Calculated properties

Crystal, Space group, System, measured, Method, Remark, Result
Na2La2AlNb2O10, I4/mmm, -, -, r²SCAN, -, average volume per atom 12.7 A^3/atom
BiBeSiBO6, Pca21, -, -, r²SCAN+rVV10, -, average volume per atom 10.1 A^3/atom
LaCoO3, R-3c, without spin polarization, "LaCoO3 (R-3c): formation enthalpy = -1232 kJ/mol (powder, 298.15 K, acid solution calorimetry)", r²SCAN, -, formation enthalpy -2.54 eV/atom
ordered InTe0.5Se0.5, R3m, -, -, HSE, -, calculated VBM–CBM gap 1.21 eV
Pb7Hf3O20 (510), P2/c, -, -, r²SCAN, -, surface formation energy 1.13 J/m^2
Li2Ta5Ru3Ir3Al2Sn3 (013), Imm2, -, -, r²SCAN, may be polar, surface formation energy 2.23 J/m^2
ScZr2Rh2, I4/mmm, -, -, r²SCAN, -, mass density 7.90 g/cm^3; energy above the lowest-energy combination of other phases 0 meV/atom; cohesive energy (E_coh) 6.04 eV/atom; DOS at EF 0.54 per eV per atom
Ga2ZrSe4 (0001), P63/mmc, -, -, r²SCAN, -, surface formation energy 0.03 J/m^2
AgBi16Zr15O56, P1, -, -, r²SCAN, -, formation enthalpy -2.46 eV/atom
CsOCN, Ima2, -, -, r²SCAN, -, bulk modulus K 19 GPa
Ca4P2O (001), I-42d, -, -, r²SCAN+rVV10, -, surface formation energy 0.88 J/m^2
BaCuSi, P213, -, -, r²SCAN+rVV10, -, shear elastic modulus 26 GPa; E 69 GPa